At the r²SCAN+U level, Sr2TiReO6 in No. 87 shows a maximum local moment m_max of 1.21 μB, a μ0M of 0.00 T, an abs(P(EF)) of 0.0 % and a min(E_non-FM) − EFM of -173.6 meV per magnetic atom. According to r2SCAN, Ti2FeRhSb2 in R3m has a maximum local moment m_max of 1.93 μB, a μ0M of 0.00 T, an abs(P(EF)) of 0.0 % and a min(E_non-FM) − EFM of -4 meV per magnetic atom. According to r2SCAN, Cu3HgF8 in No. 12 has a maximum local moment m_max of 0.76 μB, a μ0M of 0.00 T and a min(E_non-FM) − EFM of -41 meV per magnetic atom. At the r2SCAN level, LuFe4Al8 in No. 139 shows a maximum local moment m_max of 1.95 μB, a μ0M of 0.43 T, an abs(P(EF)) of 45 % and a min(E_non-FM) − EFM of 5 meV per magnetic atom. Experimentally, LuFe4Al8 (I4/mmm) has an ordered moment of 1.3 μB (for Fe). At the r²SCAN+U level, Ba2ScUO6 in No. 225 (remark: the magnetic order is undecided) shows a maximum local moment m_max of 0.89 μB, a μ0M of 0.00 T and a min(E_non-FM) − EFM of 0.0 meV per magnetic atom. At the PBE level, orthorhombic thulium chromite (remark: 4f moments left out) shows a maximum local moment m_max of 2.25 μB, a μ0M of 0.00 T and a min(E_non-FM) − EFM of -36 meV per magnetic atom. In experiments on it, the ordered moment is 2.58 μB (for Cr, 4.2 K). At the r2SCAN level, Co2In2Cr7S16 in No. 160 shows a maximum local moment m_max of 2.79 μB, a μ0M of 0.41 T and a min(E_non-FM) − EFM of -14 meV per magnetic atom. At the r2SCAN level, GdCo2Si2 in I4/mmm shows a maximum local moment m_max of 7.11 μB, a μ0M of 0.00 T, an abs(P(EF)) of 0.0 % and a min(E_non-FM) − EFM of -31.5 meV per magnetic atom. According to r²SCAN+rVV10, Sr2Cu3O4Cl2 in No. 139 (remark: the magnetic order is undecided) has a maximum local moment m_max of 0.66 μB, a μ0M of 0.06 T and a min(E_non-FM) − EFM of -58 meV per magnetic atom. In the lab, it shows an ordered moment of 0.8 μB (single crystal, for Cu, 10 K, neutron diffraction). At the r²SCAN+rVV10 level, GdBrCl in No. 156 shows a maximum local moment m_max of 7.30 μB, a μ0M of 1.12 T and a min(E_non-FM) − EFM of 0.0 meV per magnetic atom. At the r²SCAN+U level, RbCuNiF6 in No. 216 shows a maximum local moment m_max of 1.63 μB and a μ0M of 0.00 T. According to r²SCAN+U, Na3Fe5O9 in No. 2 (remark: the magnetic order is undecided) has a maximum local moment m_max of 4.00 μB, a μ0M of 0.00 T and a min(E_non-FM) − EFM of -32 meV per magnetic atom. According to r2SCAN, GdPdHg in No. 189 has a maximum local moment m_max of 7.14 μB, a μ0M of 1.32 T, an abs(P(EF)) of 13 % and a min(E_non-FM) − EFM of 6 meV per magnetic atom. According to r²SCAN+U, LuCu3Fe4O12 in Im-3 has a maximum local moment m_max of 3.90 μB, a μ0M of 0.00 T and a min(E_non-FM) − EFM of -202 meV per magnetic atom. At the r2SCAN level, D019 WCo3 in No. 194 shows a maximum local moment m_max of 1.13 μB, a μ0M of 0.00 T, an abs(P(EF)) of 0.0 % and a min(E_non-FM) − EFM of -24 meV per magnetic atom. At the r2SCAN level, GdNi5H3 in No. 157 shows a maximum local moment m_max of 6.91 μB, a μ0M of 0.00 T, an abs(P(EF)) of 0.0 % and a min(E_non-FM) − EFM of -28 meV per magnetic atom.